Computed values

## ZnSe in P4/nmm, -3% biaxial strain in the (001) plane
PBEsol+D3(BJ)-ATM results
lowest Γ-point phonon frequency excluding acoustic modes (imaginary reported as negative): 88.23 1/cm

## ordered Ge$_{0.25}$Si$_{0.75}$O$_2$ in P$\bar{4}$, (001) in-plane biaxial strain of +0.8%
rigid-ion Morse (force field) results
remark: doubtful
volume per atom: 18.0 Å^3/atom

## ordered Mg$_{0.5}$Zn$_{0.5}$O in Cmmm
DFT (r2SCAN) results
remark: without LO-TO splitting
maximum zone-center phonon frequency (no LO-TO splitting): 602 1/cm

## GaB$_3$As$_3$Sb in Pmm2
DFT-PBEsol results
G$_{Hill}$: 81.63 GPa
Hill Young's modulus E$_H$: 195.4 GPa
Poisson's ratio ν$_H$ in the Hill approximation: 0.197
empirical Vickers hardness estimate: 12.33 GPa
longitudinal sound speed in the polycrystalline material: 6.241 km/s

## Si$_2$As$_3$PO$_{14}$ in P1, (001) in-plane biaxial strain of -2%
PET-OMAD-S (machine-learned potential) results
elastic strain energy: 8.026 meV atom⁻¹
mean biaxial stress (tension positive): -6.211 GPa

## Cs$_2$PtAuH$_6$ in Fm$\bar{3}$m
SevenNet-l3i5 (machine-learned potential) results
remark: without LO-TO splitting
maximum zone-center phonon frequency (no LO-TO splitting): 2197 1/cm

## Cs$_2$ZrBr$_3$I$_3$ in R3m
DFT-PBEsol results
volume per atom: 39.3 Å^3/atom

## lanthanum aluminium oxide in Imma
MACE-MPA-0 (machine-learned potential) results
formation energy from the elements: -3.47 eV/atom
observed: La2Al2O6 (R-3c): formation enthalpy -3588 kJ/mol (298 K)

## α-tungstia in P4/ncc, (001) in-plane biaxial strain of +2.4%
DFT (r2SCAN) results
volume per atom: 14.1 Å^3/atom
observed: unstrained WO3 (P4/ncc): volume 13.74 Å³/atom (diffraction)

## CaMgPt6O8 in Pm-3, +3% biaxial strain in the (110) plane
DFT-PBE results
remark: doubtful
density of electronic states g(E) within roughly 0.4 eV on either side of the Fermi level: 0.242 states/eV per atom

## Mg$_4$V$_2$O$_9$ in P$\bar{3}$c1
hybrid DFT (HSE06) results
calculated VBM–CBM gap: 3.44 eV

## chromium dichloride in Pnn2
WC results
magnetization M: 0.00 Bohr magnetons per atom

## scandium orthotantalate in P$\bar{4}$m2
LAK results
calculated VBM–CBM gap: 3.21 eV

## KScTi$_2$O$_6$ in Pmm2, at 10 GPa
LAK results
calculated VBM–CBM gap: 3.70 eV

## rhombohedral elemental antimony in R$\bar{3}$m
DFT-PBE results
theoretical density: 6.364 g/cm³
mean nearest-neighbour (NN) spacing: 2.954 Å
cell parameter a: 4.379 Å
cell parameter along the c axis: 11.48 Å
⟨d$_{NN}$⟩ (Sb site, 3-fold coordination): 2.954 Å
observed: density 6.68 g/cm³ (α), a = 4.3, c = 11.252 Å (A7, alpha-arsenic type)

## cobalt monophosphide in P6$_3$/mmc
DFT (r2SCAN) results
formation energy from the elements: -0.44 eV/atom
observed: CoP (Pnma): formation enthalpy -125.6 kJ/mol (298 K, relative to white phosphorus)